Q: What does r²SCANh give for Sr$_2$Zr$_7$O$_{16}$ (space group R$\bar{3}$)?
A: The theoretical band gap is 5.49 eV.

Task: estimate the r2SCAN result for La6As5Se (space group C2/m).
Answer: shear modulus 43 GPa and Young's modulus 108 GPa

Task: estimate the r2SCAN result for A15 Nb3Si (space group Pm-3n).
Answer: density 7.69 g/cm³, energy above competing phases 84 meV/atom, cohesive energy 6.40 eV/atom and states at Fermi level 1.30 per eV per atom
Measurements on Nb3Si (Ti3P type, P42/n) find a density of 7.53 g/cm³.

Task: estimate the the study of adsorption in HSE06+D4 (starting from r²SCAN+rVV10's structures) result for the (001) facet of RbMg$_4$As$_2$P (space group P4/mmm).
Answer: adsorption energy of CO by HSE06+D4 -0.29 eV

Q: What does r2SCAN give for an interstitial Fe atom (Fe$_{\mathrm{i}}$) in HfTaN (space group P4/nmm) (remark: with the framework broken)?
A: The binding energy of one added Fe atom is -5.30 eV.

Q: What does HSE06 give for Mg2Sn3O8 (space group P63mc)?
A: The theoretical band gap is 3.96 eV.

Q: What does r2SCAN give for the (111) facet of ScZr$_3$Co$_2$ (space group Fd$\bar{3}$m)?
A: The adsorption energy of whole H2 in r2SCAN is -0.30 eV.

Q: What does r2SCAN give for La$_2$SbN (space group P4/nmm)?
A: The volume is 27.2 Å³/atom.

Task: estimate the G0W0 from r²SCAN result for SrSb2F12 (space group P-4m2).
Answer: theoretical band gap by G0W0 10.48 eV

Task: estimate the r2SCAN result for Nb$_3$W$_5$ (space group Im$\bar{3}$m).
Answer: volume 16.5 Å³/atom

Q: What does r²SCAN+U give for TiV$_2$O$_7$ (space group Pa$\bar{3}$)?
A: The bulk modulus is 68 GPa.

Q: What does r²SCANh give for Ga$_{16}$Sn$_7$OsO$_{32}$ (space group Cm)?
A: The formation energy is -1.74 eV/atom.

Task: estimate the r2SCAN result for Be$_8$CoAl$_8$Si$_7$N$_{24}$ (space group P1).
Answer: formation energy -1.31 eV/atom

Task: estimate the r2SCAN result for Mo2In (space group P-3m1).
Answer: volume 17.1 Å³/atom

Q: What does r2SCAN give for TcCo$_5$Ga$_2$ (space group I4/mmm)?
A: The shear modulus is 73 GPa and the Young's modulus is 195 GPa.

Q: What does DD-r²SCANH give for Mg2PN3 (space group Cmc21)?
A: The theoretical band gap is 6.16 eV.
Experimentally, Mg2PN3 (Cmc21) has a band gap of 5.0 eV (powder, diffuse reflectance).